Calculated properties

Crystal, Space group, System, experiment, Functional, Remark, Result
tetragonal BeTe, No. 136, at 1 GPa, "BeTe (F-43m): highest zone-centre phonon 461 cm⁻¹ (film, Raman scattering)", r²SCAN, without LO-TO splitting, highest-frequency Γ mode without LO–TO splitting 514 1/cm
tetragonal Li2PbGeS4, No. 121, -, -, r²SCAN, -, heat of formation -0.98 eV per atom
orthorhombic BaSrCu4, No. 71, -, -, SG4, -, cell volume per atom 22.5 Å³/atom
FeNi5, P4/mmm, -, -, WC, -, density of states within about 0.2 eV of the Fermi energy 1.296 states/eV per atom; spin polarization near EF -70.79 %; maximum local spin moment 2.597 Bohr magnetons
cubic NbAgCo4, No. 216, -, -, optPBE-vdW, -, c44 85.70 GPa; maximum local spin moment 0.967 Bohr magnetons; ν_VRH 0.310; longitudinal sound velocity vl (polycrystalline) 5.475 km s⁻¹; shear sound speed (polycrystalline) 2.873 km s⁻¹; elastic-constant Debye temperature TD 409.0 K
2H-MoTe2, P63/mmc, +4.5% shear strain between [1-100] and [0001], unstrained MoTe2 (P63/mmc): highest zone-centre phonon 290 cm⁻¹ (micro-Raman), rVV10, without LO-TO splitting, highest-frequency Γ mode without LO–TO splitting 272 1/cm
trigonal Zr3S3Se2Te, No. 156, -2.4% biaxial strain in the (0001) plane, -, LDA, -, density of states within about 0.2 eV of the Fermi energy 0.213 states/eV per atom; ΔE vs. the undeformed cell 12.93 meV/atom; average in-plane stress (tensile positive) -3.709 GPa
cubic PtPb2, No. 225, -, -, HSE12s+SOC, -, lowest zone-centre optic mode frequency (negative when imaginary) 96.37 1/cm
trigonal Zr2CN4, No. 164, -, -, PET-OMAD-S (machine-learned potential), -, lowest zone-centre optic mode frequency (negative when imaginary) 149.4 1/cm
monoclinic K2HfF4BrCl, No. 8, -, -, LDA, doubtful: it includes the strain energy of another functional's geometry, heat of formation -3.14 eV per atom
trigonal VTiSn2C4, No. 156, -, -, PET-OMat-S (machine-learned potential), -, heat of formation 0.48 eV per atom
rhombohedral MnSiO3, No. 148, -0.8% biaxial strain in the (0001) plane, -, GGA-PBEsol, -, net spin moment 0.00 μ_B/atom
rhombohedral CdAl4As4S, No. 160, +0.5% biaxial strain in the (10-10) plane, -, GGA-PBEsol, -, ΔE vs. the undeformed cell 0.476 meV/atom; average in-plane stress (tensile positive) 0.657 GPa
inverse perovskite Lu3InN, -, -, -, GGA-PBEsol, -, heat of formation -1.07 eV per atom
trigonal In2Ga2PSb3, No. 156, -, -, GGA-PBEsol, without LO-TO splitting, highest-frequency Γ mode without LO–TO splitting 324 1/cm
cubic AgAuSn, No. 216, -, -, r2SCAN-L, -, heat of formation -0.03 eV per atom